AgBiP2Se6 (space group R-3) by r2SCAN+rVV10 => cell volume per atom 25.7 Å^3/atom [observed: volume = 25.30 Å³/atom (293 K, diffraction)]
chalcopyrite BeSiN2 by r2SCANh => cell volume per atom 8.3 Å^3/atom [observed: BeSiN2 (Pna21): volume = 8.36 Å³/atom (diffraction)]
LuFeCo5P4 (space group Amm2) by r²SCAN => cell volume per atom 11.5 Å^3/atom
ScFe2 (space group Imma) by r²SCAN => cell volume per atom 15.6 Å^3/atom [observed: ScFe2 (Fd-3m): volume = 14.53 Å³/atom (diffraction)]